DFT results

## La₂CoCuSb₄ in P4̄m2
revPBE results
remark: doubtful
volume: 25.8 Å³ per atom

## B2 TiRh in Pm-3m
GGA-PBEsol results
volume: 14.6 Å³ per atom
lab value: TiRh (P4/mmm): volume 14.95 Å³/atom (diffraction)

## CdZnO2 in P3m1, +2% biaxial strain in the (0001) plane
PBE+D3 results
volume: 14.7 Å³ per atom

## Na₂PbSnO₄ in P6̄m2, at 10 GPa
revTPSS results
volume: 14.4 Å³ per atom

## carbon in R3̄m, uniaxial strain ∥ [112̄0]: -0.5%
rVV10 results
volume: 9.0 Å³ per atom
lab value: unstrained C (Fd-3m): volume 5.67 Å³/atom (323 K, diffraction)

## Li₃NiC₄ in Immm
GGA-PBE results
volume: 10.3 Å³ per atom

## ScAuO2 in R-3m, at 10 GPa
GGA-PBEsol results
volume: 12.7 Å³ per atom

## ordered PbZnS₁.₅Se₀.₅ in P3m1
MACE-MPA-0 (machine-learned potential) results
volume: 28.0 Å³ per atom

## NaLaAg₂Zn₂ in Cm, uniaxial strain ∥ [010]: +1.6%
GGA-PBEsol results
volume: 21.4 Å³ per atom

## 3C-silicon carbide, +2% (001) biaxial strain
Tersoff (force field) results
volume: 10.6 Å³ per atom
lab value: unstrained SiC (F-43m): volume 10.35 Å³/atom (diffraction)

## palladium monosilicide in P2₁3
GGA-PBE results
volume: 14.6 Å³ per atom
lab value: PdSi (Pnma): volume 14.65 Å³/atom (diffraction)

## SiWO5 in Pmma
PET-OMat-S (machine-learned potential) results
volume: 11.9 Å³ per atom

## VWO₅ in Pmm2, +1.5% (001) biaxial strain
GGA-PBE results
volume: 13.3 Å³ per atom

## Sr₂ZrSnO₆ in P4/mmm, at 6 GPa
rigid-ion Morse (force field) results
volume: 13.5 Å³ per atom

## ordered HgS₀.₅Te₀.₅ in R3m, uniaxial strain ∥ [112̄0]: +0.75%
LDA results
volume: 28.9 Å³ per atom

## HfTaGeO6 in Imm2
GGA-PBEsol results
volume: 10.2 Å³ per atom